{"formula": "ZrTiSi4", "sg": "F222, no. 22", "xc": "PET-OMat-S (machine-learned potential)", "heat of formation [eV atom⁻¹]": -0.5}
{"formula": "Bi2Te3-type In2Te3", "observed": "a = 4.27, c = 29.65 Å (tetradymite type, high-pressure phase); In2Te3 (F-43m): density = 5.8 g/cm³", "xc": "r2SCAN+D3(BJ)", "a-axis lattice constant [Å]": 4.271, "cell parameter along the c axis [Å]": 29.30, "density [g/cm³]": 6.591, "⟨d_NN⟩ [Å]": 2.933}
{"formula": "Al5InWO12", "sg": "P1", "xc": "HSE06@PBE", "theoretical minimum direct band gap [eV]": 4.845}
{"formula": "Ga4P3As", "sg": "I-42m, no. 121", "xc": "DFT-PBEsol", "m_e* [m₀]": 0.34}
{"formula": "LaYGa2O6", "sg": "P4/mmm, no. 123", "case": "at 2 GPa", "xc": "PBE0@PBE", "theoretical minimum direct band gap [eV]": 6.039}
{"formula": "2H-SnS2", "case": "+1.6% biaxial strain in the (0001) plane", "xc": "MACE-MPA-0+D3(BJ) (machine-learned potential)", "volume per atom [A^3/atom]": 23}
{"formula": "SnGeBi4Te8", "case": "free-standing 2D crystal, +1% uniaxial strain along a shortest lattice vector", "xc": "DFT-HSE06", "valence band maximum below the vacuum level [eV]": 5.2}
{"formula": "TiWO5", "sg": "I4mm", "xc": "LDA+U", "remark": "doubtful", "m_e* [m₀]": 0.38}
{"formula": "NaInO2", "sg": "R-3m, no. 166", "observed": "band gap = 3.9 eV (powder)", "xc": "HSE06@PBE", "theoretical band gap E_g [eV]": 3.3}
{"formula": "ZrNb3O8", "sg": "Pmm2, no. 25", "xc": "MS2", "remark": "doubtful: a missing or small moment may come from starting with too little spin, or none", "near-Fermi-level density of states (DOS, window half-width ≈ 0.4 eV) [states/eV per atom]": 0.261}
{"formula": "CdZn3", "sg": "Pmm2, no. 25", "case": "+1.6% uniaxial strain along [010]", "xc": "DFT-PBEsol", "near-Fermi-level density of states (DOS, window half-width ≈ 0.2 eV) [states/eV per atom]": 0.286, "avg. Fermi velocity v_F [10⁵ m/s]": 10.69}
{"formula": "L21 Co2MnGa", "case": "+4.5% uniaxial strain along [110], other dimensions held", "observed": "unstrained Co2MnGa (L21, Fm-3m): saturation moment per atom = 1.01 μB (spontaneous magnetisation at 4.2 or 5 K)", "xc": "DFT-PBEsol", "magnetization M [μ_B/atom]": 1.0}
{"formula": "β-Si3N4", "sg": "P63/m, no. 176", "case": "+1% biaxial strain in the (10-10) plane", "observed": "unstrained Si3N4 (cubic spinel, Fd-3m): band gap = 4.8 eV (powder, soft X-ray absorption and emission spectroscopy)", "xc": "HSE06@PBE", "theoretical minimum direct band gap [eV]": 5.819}
{"formula": "cubic CsPbBr3", "sg": "Pm-3m, no. 221", "case": "at 3 GPa", "xc": "GW (G0W0 from PBE)", "theoretical minimum direct band gap [eV]": 1.848}
{"formula": "BaCO3", "sg": "R3m, no. 160", "observed": "BaCO3 (Pnma): volume = 15.19 Å³/atom (diffraction)", "xc": "MACE-MPA-0 (machine-learned potential)", "volume per atom [A^3/atom]": 16}
{"formula": "WMoS4", "sg": "Pm, no. 6", "case": "+0.5% biaxial strain in the (001) plane", "xc": "PBE+D3(BJ)", "hole conductivity effective mass (directional harmonic mean) [m₀]": 0.648, "E_strained − E_unstrained [meV per atom]": 0.688, "mean biaxial stress (tension positive) [GPa]": 1.433}